Calculated properties

Q: What does r2SCAN give for orthorhombic Ga₇Cu₂Y₃ (Cmmm)?
A: The ΔHf is -0.58 eV/atom.

Q: What does r2SCAN give for orthorhombic zirconium tungstate (ZrW₂O₈) (Pmn2₁)?
A: The bulk modulus B is 76 GPa.
Experimentally, ZrW2O8 (P213) has a bulk modulus of 104.3 GPa (0 K, resonant ultrasound).

Task: estimate the r2SCAN result for monoclinic Ho₃CeS₆ (P2₁/m).
Answer: m*_DOS (electrons) 0.55 m0, effective conduction band density of states (300 K) 1e+19 cm^-3, separation between the lowest conduction band and the next one of the same spin 0.31 eV, opposite-spin CB edge relative to the overall CB minimum 0.13 eV, valence-band density-of-states effective mass 21 m0 and effective DOS Nv (T = 300 K) 2.4e+21 cm^-3

Q: What does r2SCAN give for tetragonal PdTi₂ZrN (P4/mmm)?
A: The density of states at the Fermi energy is 0.60 per eV per atom.

Q: What does r2SCAN give for tetragonal Ag₂Ba (I4₁/amd)?
A: The minimum Ag–Ag interatomic distance is 2.75 Å and the Ba–Ag nearest-neighbor distance is 3.54 Å.

Task: estimate the r2SCAN result for rhombohedral CrV₃Ti₂ (R-3m).
Answer: width of the photon-energy range with hyperbolic dispersion 0.00 eV and ⟨ε2^inter⟩ (800–2500 nm) 42

Q: What does r2SCAN give for Sc6AuBi2 (P-62m)?
A: The plasma frequency ωp is 2.00 eV, the rms Fermi velocity ⟨v_F²⟩^(1/2) is 2.47 ×10⁵ m/s, the figure of merit ρ0λ is 31.3 ×10⁻¹⁶ Ω m², the smallest intraband plasma frequency is 1.35 eV, the Drude plasma energy (maximum over directions) is 2.90 eV and the product of resistivity and electron mean free path along the most favourable axis is 15.5 ×10⁻¹⁶ Ω m².

Q: What does r2SCAN give for hexagonal Y₈Te (P-62m)?
A: The d ln M/d ln V is 1.44 and the modulus of hydrostatic compression is 44.6 GPa.

Task: estimate the r2SCAN+U+rVV10 result for triclinic FeRbBr₃ (P-1).
Answer: me* at 11° from a 16 m0

Q: What does r2SCAN give for cubic Sn₂Sc₆O (Fm-3m)?
A: The Sc–O nearest-neighbor distance is 2.25 Å and the Sc–Sn nearest-neighbor distance is 3.17 Å.

Q: What does HSE06 give for triclinic C₁₂H₁₃N₃S (P-1)?
A: The theoretical bandgap is 3.65 eV.

Q: What does r2SCAN give for monoclinic BiNiMg₄ (C2/c)?
A: The density of states at the Fermi energy is 0.37 per eV per atom.

Q: What does r2SCAN give for Sr2Pt3AgGa4 (P-4m2)?
A: The ε″ (interband, 3 eV) is 5.8 and the ε″ (interband, 5 eV) is 4.7.

Task: estimate the r2SCAN result for rhombohedral SnNi₃Ca₂ (R-3m).
Answer: density of states at the Fermi energy including spin-orbit interaction 0.58 per eV per atom

Q: What does r2SCAN give for Ni2InGa2 (P-3m1)?
A: The mean Bader atomic volume of nickel is 13.6 Å³, the mean Bader atomic volume of indium is 17.1 Å³ and the mean Bader atomic volume of gallium is 15.6 Å³.

Task: estimate the r2SCAN result for tetragonal Ir₅MnSc₂B₂ (P4/mbm).
Answer: (ρλ)_max (worst transport axis) 60.0 ×10⁻¹⁶ Ω m²

Task: estimate the r2SCAN + spin-orbit coupling result for C12H9Br2NO2S (P-1).
Answer: VB spin splitting 0.00 meV, valence-band linear Rashba/Dresselhaus spin-splitting coefficient 0.00 eV Å, spin splitting of the conduction band 0.00 meV and spin-splitting strength α in the conduction band 0.00 eV Å

Task: estimate the r2SCAN+rVV10 result for hexagonal Na₂K₄SbAs (P-6m2).
Answer: As quadrupolar coupling constant CQ (absolute value) 12.6 MHz and highest pure quadrupole resonance frequency of arsenic 6.32 MHz

Task: estimate the r2SCAN result for TiAl14 (P42/mnm).
Answer: ε″ (interband, 0.5 eV) 234, ε″ (interband, 0.75 eV) 146, ε″ (interband, 1 eV) 115, ε″ (interband, 1.25 eV) 87, ε″ (interband, 1.5 eV) 63 and ε″ (interband, 2 eV) 39

Task: estimate the r2SCAN+rVV10 result for rhombohedral ScAc₃Tl₄S₈ (R-3m).
Answer: Sc–S nearest-neighbor distance 2.69 Å, Ac–S nearest-neighbor distance 2.94 Å and Tl–S nearest-neighbor distance 3.21 Å

Task: estimate the r2SCAN result for AmZn3P3 (Cmcm).
Answer: centroid of the occupied P 3p PDOS (EF = 0) -2.73 eV

Q: What does r2SCAN give for Y5ScIn3 (P-62m)?
A: The magnetisation μ0M is 0.13 T and the spin polarisation P(EF) is 63 %.

Task: estimate the r2SCAN+rVV10 result for orthorhombic Sr₄P (Fdd2).
Answer: elastic tensor component C44 13.5 GPa, elastic tensor component C55 8.0 GPa and elastic tensor component C66 7.4 GPa

Q: What does r2SCAN give for HfRh6Ga5 (Cmmm)?
A: The elastic tensor component C11 is 301 GPa, the elastic tensor component C12 is 146 GPa, the elastic tensor component C13 is 184 GPa, the elastic tensor component C22 is 307 GPa, the elastic tensor component C23 is 179 GPa and the elastic tensor component C33 is 253 GPa.

Task: estimate the r2SCAN result for orthorhombic Sc₄N₂Te₃ (Pnma).
Answer: number of 3d electrons per scandium atom in filled states 1.5, scandium 3d band centre (filled states only, valence band top at zero) -2.75 eV, number of 2p electrons per nitrogen atom in filled states 4.2, nitrogen 2p band centre (filled states only, valence band top at zero) -3.11 eV, number of 5s electrons per tellurium atom in filled states 1.8 and tellurium 5s band centre (filled states only, valence band top at zero) -10.69 eV

Task: estimate the r2SCAN result for orthorhombic CoCuSiS₄ (Imma).
Answer: sulfur 3p band centre (filled states only, valence band top at zero) -4.18 eV

Task: estimate the HSE06 result for monoclinic NpAg₂Cs₂Te₄ (C2/m).
Answer: theoretical bandgap 0.70 eV

Q: What does r2SCAN shifted to the HSE06 gap give for monoclinic YBaF₅ (P2₁/m)?
A: The RI (long-wavelength limit) is 1.51, the optical permittivity ε_opt is 2.28, the RI at 589 nm is 1.52, the birefringence in the long-wavelength limit is 0.020, the birefringence at 589 nm is 0.021 and the Vd is 94.

Q: What does r2SCAN give for cubic BaFr₆F₈ (Fm-3m)?
A: The m*_DOS (electrons) is 0.45 m0, the effective conduction band density of states (300 K) is 7.6e+18 cm^-3, the energy separation to the next conduction band is 1.42 eV, the effective mass of a hole (m*h) is 2.2 m0, the valence-band density-of-states effective mass is 9.6 m0 and the effective DOS Nv (T = 300 K) is 7.4e+20 cm^-3.

Task: estimate the r2SCAN result for BaB2Se6 (Cmce).
Answer: bulk modulus B 25 GPa

Task: estimate the r2SCAN+U result for tetragonal VMg₂F₆ (P4₂/mnm).
Answer: Mg-site Vzz 0.64 ×10²¹ V/m², EFG asymmetry parameter η at the Mg site 0.45, Mg quadrupolar coupling constant CQ (absolute value) 3.07 MHz, highest pure quadrupole resonance frequency of magnesium 0.889 MHz, V-site Vzz 1.36 ×10²¹ V/m² and EFG asymmetry parameter η at the V site 0.93

Q: What does r2SCAN give for cubic Mg₄B₆O₁₂S (I-43m)?
A: The ⟨q_Bader⟩(Mg) is 1.74 e, the ⟨q_Bader⟩(B) is 2.45 e, the ⟨q_Bader⟩(O) is -1.67 e and the ⟨q_Bader⟩(S) is -1.65 e.